Simulation summary

When Ba2LaNbO6 (C2/m) (-1.6% biaxial strain in the (010) plane) is calculated with r²SCAN, the energy relative to the unstrained structure is 6.291 meV atom⁻¹ and the average in-plane stress (σ$_{xx}$ + σ$_{yy}$)/2 (tensile > 0) is -3.982 GPa.

We ran PBE on MgZnO2 (Pmc21) (remark: doubtful: it includes the strain energy of another functional's geometry) and found that its formation energy per atom is -1.94 eV atom⁻¹.

When trigonal C$_3$Si (#156) (shear strain of +1.2% between the [0001] and [1$\bar{1}$00] directions) is calculated with GW (G₀W₀@PBE), the calculated energy gap is 2.01 eV.

We ran PBE+D3(BJ) on trigonal Se (#152) ((0001) plane strained biaxially by -0.8%) and found that its lattice parameter a is 4.029 Å, its length of lattice vector c is 5.156 Å, its calculated density is 5.426 g cm⁻³, its mean NN distance is 2.449 Å, its d$_{min}$(Se–first shell) is 2.449 Å and its distance from Se to its farthest first-shell neighbor is 2.449 Å. As measured, unstrained Se (P3121) has a density of 4.82 g/cm³ (298 K). As measured, unstrained Se (gray (hexagonal), P3121) has a = 4.36, c = 4.95 Å.

When Fe3GeC2 (P63/mmc) is calculated with PBE, the net magnetic moment μ is 0.34 Bohr magnetons per atom.

We ran rSCAN on Cu6SeS5 (Cm) and found that its density of states within about 0.4 eV of the Fermi energy is 0.337 states/eV per atom.

When trigonal scandium indium aluminum nitride ScInAlN$_3$ (#156) is calculated with PBEsol, the calculated density is 5.912 g cm⁻³, the mean NN distance is 2.171 Å, the lattice parameter a is 3.122 Å, the length of lattice vector c is 7.612 Å and the average Al-site bond length (6 nearest neighbors) is 2.118 Å.

We ran r²SCAN on a two-dimensional crystal of tungsten sulfide WS$_2$ and found that its electron affinity χ is 4.03 eV.

When cubic barium tantalum oxide BaTaO$_3$ (#221) ((111) plane strained biaxially by -2%) is calculated with r²SCAN+rVV10, the density of states within about 0.2 eV of the Fermi energy is 0.223 states/eV per atom, the energy relative to the unstrained structure is 11.48 meV atom⁻¹ and the average in-plane stress (σ$_{xx}$ + σ$_{yy}$)/2 (tensile > 0) is -6.572 GPa.

We ran PBEsol on GaAlN2 (P3m1) (P3m1 order with 50% unlike pairs) and found that its total energy with respect to the P3m1 configuration with 33% unlike-atom pairs is 1.107 meV atom⁻¹.

We ran r²SCAN on monoclinic Pb$_2$SiSe$_4$ (#14) and found that its cell volume per atom is 29.9 Å^3/atom. When Pb2SiSe4 (P21/c) is measured, the volume is 27.97 Å³/atom (diffraction).

When MgFe2Al2O6 (Pnnm) is calculated with PBE+U, the largest single-site spin moment (m$_{max}$) is 3.750 Bohr magnetons.

We ran PBE on orthorhombic tungsten molybdenum oxide WMo$_3$O$_8$ (#65) (at the lattice parameters of WRu$_3$O$_8$) and found that its density of states within about 0.4 eV of the Fermi energy is 0.457 states/eV per atom.

When Na6SiS (P-6m2) is calculated with PBEsol, the calculated energy gap is 0.00 eV.

We ran PBE on Li2Be2SiS (P4mm) (remark: without LO-TO splitting) and found that its highest phonon wavenumber at q = 0 (without LO–TO splitting) is 570 cm-1.

We ran LDA on fluorite-type PbF$_2$ ((111) plane strained biaxially by -1.5%) and found that its energy relative to the unstrained structure is 2.460 meV atom⁻¹ and its average in-plane stress (σ$_{xx}$ + σ$_{yy}$)/2 (tensile > 0) is -1.649 GPa.